Computed values

formula; symmetry; case; functional; remark; result; experimental value
β1-NiZn; #123; ε_[100] = +1.5%, uniaxial; DFT (LDA); -; DOS within ~0.2 eV of EF 0.303 states/eV per atom; -
B1 indium nitride; -; -; DFT-PBE; -; "DOS within ~0.2 eV of EF 0.016 states/eV per atom; G_VRH 93.42 GPa; Young's modulus E in the Hill approximation 234.4 GPa; C11 249.8 GPa; C12 114.2 GPa; C44 115.8 GPa"; -
GeN8Si3Sn2; #6; ε_[001] = -2.4%, uniaxial; DFT-r2SCAN; doubtful; direction-averaged hole mass mh (harmonic mean) 2.093 mₑ; -
BN; Fmm2; -1.2% biaxial strain in the (010) plane; rev-vdW-DF2; -; "total energy per atom referenced to zero strain 9.153 meV atom⁻¹; average in-plane normal stress (+ tensile, − compressive) -13.73 GPa"; -
AlAs2Ga; #26; -; DFT-PBEsol; -; theoretical lowest direct bandgap 0.983 eV; -
BiS3Sb; #8; -; PBE+D3(BJ); -; ΔEf -0.4 eV per atom; -
4H-silicon carbide; #186; at p = 9 GPa; DFT-PBEsol; without LO-TO splitting; ω_max(Γ) 947 1/cm; SiC (3-layer polytype, F-43m) at ambient pressure: highest zone-centre phonon = 795 cm⁻¹ (Raman)
Sr2RuSnO6; I4/m; -; DFT-PBEsol; -; "DOS within ~0.2 eV of EF 0.447 states/eV per atom; degree of spin polarisation around EF -99.09 %; largest local magnetic moment (spin contribution) 1.358 μ_B"; -
tungsten disulfide; #194; +3% (0001) biaxial strain; PBE+D3(BJ); -; "total energy per atom referenced to zero strain 27.89 meV atom⁻¹; average in-plane normal stress (+ tensile, − compressive) 8.128 GPa"; -
AsBaCaLuO6; #129; -; DFT-PBE; doubtful; direction-averaged hole mass mh (harmonic mean) 1.305 mₑ; -
As3B2Ga; #44; -; PET-OMat-S (machine-learned potential); -; lowest Γ-point phonon frequency excluding acoustic modes (imaginary reported as negative) 104.5 1/cm; -
2H-tin disulfide; -; +2.4% biaxial strain in (0001), no Poisson relaxation; HSE06@PBE; -; theoretical lowest direct bandgap 2.070 eV; unstrained SnS2 (CdI2 type (C6), P-3m1): smallest direct gap = 2.88 eV (direct transition, optical absorption)
O8SiTi3; #12; keeping the Sn3SiO8 lattice; DFT-PBEsol; -; direction-averaged hole mass mh (harmonic mean) 2.154 mₑ; -
Sr2CoO2Br2; I4/mmm; -; PBE+D3(BJ); -; "ρ 5.260 g cm⁻³; average nearest-neighbor distance 2.446 Å; lattice parameter a 4.037 Å; c-axis length 16.50 Å; mean bond length between the Co site and its 4 nearest neighbours 2.019 Å"; a = 4.089, c = 16.408 Å (powder X-ray diffraction)
GeS4Sn; -; freestanding sheet; DFT-PBE; -; electron affinity (EA) 5.4 eV; -
YBiO4; I41/amd; -; MACE-MPA-0 (machine-learned potential); -; B0 98 GPa; -
trirutile lithium hexafluorotitanate; -; -3% (001) biaxial strain; mBJ; -; theoretical VBM–CBM gap 6.0 eV; -
Ba2HfO6Zr; #123; -; DFT-r2SCAN; doubtful: it includes the strain energy of another functional's geometry; ΔEf -3.7 eV per atom; -
BaLi2Se2; #139; -; GW (G0W0 from PBE); -; theoretical lowest direct bandgap 2.871 eV; -
CCrHfSi; #160; at p = 6 GPa; DFT-r2SCAN; -; cell volume per atom 13 Å3/atom; -
F4MoN2Si; #38; keeping the GeMoN2F4 lattice; GLLB-SC; doubtful; electron effective mass 3.07 mₑ; -
sodium orthovanadate; #31; -; DFT-r2SCAN; -; net magnetization 0.0 Bohr magnetons per atom; -
C4CoPr2; #72; -; DFT-PBE; -; ΔEf -0.1 eV per atom; -
silver; #12; -1.2% (001) biaxial strain; DFT-PBE; -; "DOS within ~0.2 eV of EF 0.272 states/eV per atom; avg. Fermi velocity vF 13.96 10⁵ m/s; total energy per atom referenced to zero strain 1.817 meV atom⁻¹; average in-plane normal stress (+ tensile, − compressive) -1.119 GPa"; -
BrPSc2; #123; -; DFT-PBEsol; -; lowest Γ-point phonon frequency excluding acoustic modes (imaginary reported as negative) 78.01 1/cm; -
AgCoCuTi; #99; -; DFT (LDA); doubtful; avg. Fermi velocity vF 2.349 10⁵ m/s; -
Cs2SnPbCl3Br3; Pm; at 3 GPa; DFT (LDA); -; theoretical VBM–CBM gap 1.1 eV; -
Pb6SeTe5; #12; +2.4% biaxial strain in (100), no Poisson relaxation; DFT-PBEsol; doubtful; direction-averaged hole mass mh (harmonic mean) 0.147 mₑ; -
Pb5STe4; I4/mmm; +1% biaxial strain in the (001) plane; MACE-MPA-0 (machine-learned potential); -; cell volume per atom 34 Å3/atom; -
Mo8N5; #65; -; PET-OMat-S (machine-learned potential); -; cell volume per atom 12 Å3/atom; -
Al2Si2Sr; #164; at p = 1.5 GPa; LAK; -; DOS within ~0.2 eV of EF 0.044 states/eV per atom; -
SnGeN2; Ima2; +1.5% biaxial strain in the (001) plane, other dimensions held; DFT-r2SCAN; -; theoretical lowest direct bandgap 1.732 eV; -